SevenNet-0 (machine-learned potential) predicts that Ga2NP (P3m1) (remark: without LO-TO splitting) has a highest optical phonon frequency at Γ of 448 cm⁻¹.
Stillinger-Weber (force field) gives ordered HgS0.5Se0.5 (R3m) (lattice parameters set to Cd2SSe values) (remark: without LO-TO splitting) a highest optical phonon frequency at Γ of 343 cm⁻¹.
DFT-PBEsol predicts that GdN2Y (P-6m2) (5 GPa) (remark: without LO-TO splitting) has a highest optical phonon frequency at Γ of 446 cm⁻¹.
r²SCAN+D3(BJ) gives SeZn (P4/nmm) (ε_biax = -1.5% in the (001) plane) (remark: without LO-TO splitting) a highest optical phonon frequency at Γ of 254 cm⁻¹. In experiments on unstrained SeZn (zinc blende, F-43m), the highest zone-centre phonon is 205 cm⁻¹ (powder, 300 K, Raman scattering).
DFT-PBE predicts that GaAlPSb (Pmm2) (remark: without LO-TO splitting) has a highest optical phonon frequency at Γ of 382 cm⁻¹.
DFT-PBEsol gives GeSi3 (P3m1) (+1.6% uniaxial strain along [0001], other dimensions held) (remark: without LO-TO splitting) a highest optical phonon frequency at Γ of 482 cm⁻¹. In experiments on Si0.75Ge0.25 (diamond-type random alloy, Fd-3m), the highest zone-centre phonon is 502 cm⁻¹ (film, 300 K, Raman scattering).
DFT (r2SCAN) predicts that B1 OSr (10 GPa) (remark: without LO-TO splitting) has a highest optical phonon frequency at Γ of 270 cm⁻¹. In the lab, OSr (Fm-3m) at ambient pressure shows a highest zone-centre phonon of 224.2 cm⁻¹ (TO mode).
MACE-MPA-0 (machine-learned potential) gives AlN5Sc2Y2 (R3m) (remark: without LO-TO splitting) a highest optical phonon frequency at Γ of 632 cm⁻¹.
DFT (r2SCAN) predicts that L10 CoNi (P4/mmm) (at 15 GPa) (remark: without LO-TO splitting) has a highest optical phonon frequency at Γ of 313 cm⁻¹.
DFT-PBEsol predicts that NiPd2Si6 (I4/mmm) (remark: without LO-TO splitting) has a highest optical phonon frequency at Γ of 355 cm⁻¹.
PET-OMat-S (machine-learned potential) predicts that MnNbAs2 (P-3m1) (remark: without LO-TO splitting) has a highest optical phonon frequency at Γ of 251 cm⁻¹.
DFT-PBEsol predicts that α-GeTe (R3m) (-2% biaxial strain in the (0001) plane) (remark: without LO-TO splitting) has a highest optical phonon frequency at Γ of 129 cm⁻¹. As measured, unstrained GeTe (rhombohedral ferroelectric, R3m) has a highest zone-centre phonon of 127 cm⁻¹ (Raman scattering).
SevenNet-0 (machine-learned potential) predicts that BInP2 (P-4m2) (ε_biax = +3% in the (001) plane) (remark: without LO-TO splitting) has a highest optical phonon frequency at Γ of 597 cm⁻¹.
DFT-PBE predicts that O3PbSi (Pm-3m) (remark: without LO-TO splitting) has a highest optical phonon frequency at Γ of 523 cm⁻¹.
Tersoff (force field) predicts that ordered Ge0.1Si0.9 (R3m) (remark: without LO-TO splitting) has a highest optical phonon frequency at Γ of 530 cm⁻¹.
DFT-PBEsol predicts that Ge5Si (Imm2) (uniaxial [100] strain of -1%) (remark: without LO-TO splitting) has a highest optical phonon frequency at Γ of 391 cm⁻¹.